First-principles data

GGA-PBE predicts that tetragonal Cd3SSe2 (I-4m2) has a mean atomic volume of 28.7 Å³/atom.

PBE+D3 predicts that SbO2 (P42/mnm) has a mean atomic volume of 13.8 Å³/atom. Experimentally, SbO2 (Pna21) has a volume of 12.83 Å³/atom (diffraction).

r²SCAN gives monoclinic BAl3N4 (Cm) a mean atomic volume of 9.3 Å³/atom.

PET-OMat-S (machine-learned potential) predicts that trigonal MnFe2 (P-3m1) has a mean atomic volume of 11.0 Å³/atom.

PET-OMAD-S (machine-learned potential) predicts that monoclinic Hf2CN (C2) (ε_biax = +1.5% in the (001) plane) has a mean atomic volume of 12.0 Å³/atom.

SCAN gives trigonal ordered Ga0.5Al0.5P (P3m1) a mean atomic volume of 20.5 Å³/atom.

GGA-PBEsol predicts that defect chalcopyrite MnGa2S4 (opposite spins on successive (110) layers) has a mean atomic volume of 21.2 Å³/atom. When MnGa2S4 (C2/c) is measured, the volume is 20.77 Å³/atom (diffraction).

PET-MAD-S 1.6 (machine-learned potential) gives Ag3Sb (P-6m2) (-2% biaxial strain in the (0001) plane) a mean atomic volume of 19.7 Å³/atom. As measured, unstrained Ag3Sb (Pmm2) has a volume of 18.93 Å³/atom (diffraction).